Calculated properties

VO2 (vanadium dioxide) [I4/m, tetragonal] by DFT (r2SCAN) -> volume per atom 11.9 A^3/atom; vs experiment: VO2 (P21/c): volume = 9.79 Å³/atom (diffraction)
SnGa3Ir4Ca2 [P-4m2, tetragonal], neutral iridium vacancy (VIr) (site 1 of 3), supercell size: 30 atoms, reference: pure elements by DFT-PBEsol -> formation enthalpy 1.01 eV
RhLiNaKH6 [F-43m, cubic] by PET-OMAD-S (machine-learned potential) -> arithmetic mean of the Voigt and Reuss shear moduli 24.63 GPa, Young's modulus (Voigt–Reuss–Hill average) 60.11 GPa, highest zone-center phonon frequency of the computed cell 1908 1/cm, mixing enthalpy with respect to Fm-3m Na2LiRhH6 and Fm-3m K2LiRhH6 11.94 meV atom⁻¹, Poisson's ratio (Voigt–Reuss–Hill average) 0.220, longitudinal acoustic velocity (polycrystalline average) 4.975 km/s
ReMo2TaSe8 [Pmm2, orthorhombic], indium on the molybdenum site (InMo) (site 2 of 2), substituted fraction x = 1/4 by r2SCAN+rVV10 -> lattice parameter along the a axis 3.384 Å, b lattice parameter 12.85 Å, length of lattice vector c 5.951 Å, avg. dopant–NN distance (6 neighbors) 2.677 Å, atomic volume change ΔΩ/Ω_0 4.566 %
Cu3AsSe4 [P-43m, cubic] by SevenNet-0 (machine-learned potential) -> K_0 56 GPa
Sn4ZrS2Se8 [P3m1, trigonal], neutral selenium vacancy (VSe) (site 5 of 8), supercell size: 45 atoms, reference: pure elements by PET-MAD-S 1.6 (machine-learned potential) (remark: doubtful: it includes the strain energy of another functional's geometry) -> formation enthalpy 1.31 eV
Sr3Al2Sn4 [C2/m], Ga substituting for Al, 1 in 6 by DFT (r2SCAN) -> substitution energy -0.08 eV
AlGaSrS4 [P4/nbm, tetragonal] by TM -> average electron effective mass 0.41 m₀
h-Al2Ti, antimony on the titanium site (SbTi), substituted fraction x = 1/12 by HSE12s -> D(E) averaged from about 0.4 eV below to about 0.4 eV above E_F 0.362 states/eV per atom
Ga3Zn4PdLa2 [P-4m2, tetragonal], neutral palladium-on-zinc antisite (PdZn) (site 3 of 3), supercell size: 30 atoms, reference: pure elements by BEEF-vdW (remark: doubtful: it includes the strain energy of another functional's geometry) -> formation enthalpy -0.32 eV
CoRuMoTi3 [P4mm, tetragonal], iron on the molybdenum site (FeMo), substituted fraction x = 1/4 by hybrid DFT (HSE06) -> D(E) averaged from about 0.4 eV below to about 0.4 eV above E_F 0.418 states/eV per atom
ZnHg2Cd2Se5 [I-4m2, tetragonal], (100) facet, 8.5 Å thick film by HISS -> electron affinity χ 4.27 eV
half-Heusler PbAuHo by DFT (LDA) -> D(E) averaged from about 0.2 eV below to about 0.2 eV above E_F 6.122 states/eV per atom, average Fermi velocity 0.278 10⁵ m/s, electron spin polarization in an energy window around E_F -97.57 %, largest single-site spin moment (m_max) 3.791 Bohr magnetons
Al2Te3 [I41md], Si substituting for Al, 1 in 12 by DFT (LDA) (remark: doubtful) -> net spin magnetisation per cell 0.290 Bohr magnetons, largest single-site spin moment (m_max) 0.041 Bohr magnetons
double perovskite OsNiBa2O6, sulfur on the oxygen site (SO), substituted fraction x = 1/24 by sX-LDA (remark: doubtful) -> net spin magnetisation per cell 12 Bohr magnetons, largest single-site spin moment (m_max) 2.194 Bohr magnetons
Mg3SeTe2 [Cc], (010) surface, 20.0 Å film by hybrid DFT (HSE06) -> electron affinity χ 3.08 eV